DFT results

Formula; Space group; System; Functional; Remark; Result; measured
Mn-Ir-Ga compound MnIr3Ga4; Im-3m, #229; -; PET-OMat-S (machine-learned potential); not the ground state; "shear modulus (Hill average) 61.01 GPa; Young's modulus (Hill average) 163.1 GPa; elastic constant C11 221.1 GPa; elastic constant C12 139.0 GPa; elastic constant C44 79.60 GPa; Poisson's ratio (Hill average) 0.337"; -
Mn2InTaO6; R3; -; HISS; doubtful: differences from other cells or methods may come from unequal k-meshes, smearings or other settings; largest spin moment on one atom 4.426 μB; -
LiAuCl2 (lithium gold chloride); R-3m, #166; -; GGA-PBEsol; -; computed smallest direct gap 3.160 eV; -
La6IrO12 (lanthanum iridium oxide); R-3, #148; +1% biaxial strain in the (0001) plane; mBEEF; -; largest spin moment on one atom 1.582 μB; -
rhombohedral perovskite CoLaO3; -; -1% biaxial strain in the (0001) plane; MS2; -; "energy relative to the unstrained cell 2.786 meV/atom; mean in-plane stress, positive in tension -3.687 GPa"; -
HfZr2VN4; C2; -; r²SCAN; doubtful; volume 11.4 Å³ per atom; -
MoP (molybdenum phosphide); P63/mmc, #194; -1% biaxial strain in the (0001) plane; GGA-PBEsol; -; volume 14.0 Å³ per atom; unstrained MoP (P-6m2): volume = 14.35 Å³/atom (diffraction)
In2O3 (indium oxide); Cmc21, #36; -1.5% biaxial strain in the (001) plane; r2SCAN+rVV10; doubtful; hole mass (harmonic mean over directions) 1.812 m_e; -